Computed values

Formula & Space group & System & Method & Remark & Calculated E$_{g}$ (direct) [eV] & experiment \\
\hline
WMoSe$_{4}$ & Pmma, orthorhombic & two-dimensional crystal, 2 layers & HSE06@PBE & - & 1.743 & bulk WMoSe4 (alloy, P63/mmc): smallest direct gap 1.6 eV (80 K, reflectance) \\
WSTe & R3m & - & HSE06 hybrid DFT & - & 2.139 & - \\
Li4SSe & R-3m & (11-20) surface, 8.3 Å film & PBE+D4 & - & 3.244 & - \\
Na$_{2}$HgO$_{2}$ & I4/mmm, tetragonal & (100) surface, 6.9 Å film & HSE06@PBE & - & 2.432 & - \\
Cd$_{3}$SSe$_{2}$ & I-4m2, tetragonal & (100) surface, 4.3 Å film & HSE06@PBE & - & 2.734 & - \\
NaLiAl2Se4 & C2221 & (100) surface, 9.1 Å film & PBEsol+D3 & - & 1.271 & - \\
tetragonal zirconium(IV) oxide & - & (100) surface, 7.2 Å film & DFT (PBEsol) & doubtful: the cells may differ in a second way, such as a distortion that only some of them made, so their differences needn't come from the stated change & 3.580 & ZrO2 (tetragonal, P42/nmc): smallest direct gap 5.87 eV (film, nanostructure, 5 nm layers in Al2O3 nanolaminate, Al2O3 absorption subtracted, optical transmission and reflection) \\
Ga$_{2}$Al$_{2}$P$_{3}$Cl$_{3}$ & - & (100)-cut slab, about 10 Å thick (on the ordered crystal's own axes), with N for the outermost P & DFT-LDA & - & 2.033 & - \\
ZnS & - & (110) film, about 10 Å thick, with Se for the outermost S & HSE06+D3(BJ) & - & 3.251 & - \\
Bi$_{3}$SbTe$_{6}$ & Cm, monoclinic & two-dimensional crystal, 1 layer & PBE0@PBE & - & 2.156 & - \\
Hg6SeTe5 & Cm & (010) surface, 13.7 Å film & DFT-LDA & - & 0.170 & - \\
GaAl4P5 & I-4 & (100) surface, 13.1 Å film & r2SCAN meta-GGA & - & 1.347 & - \\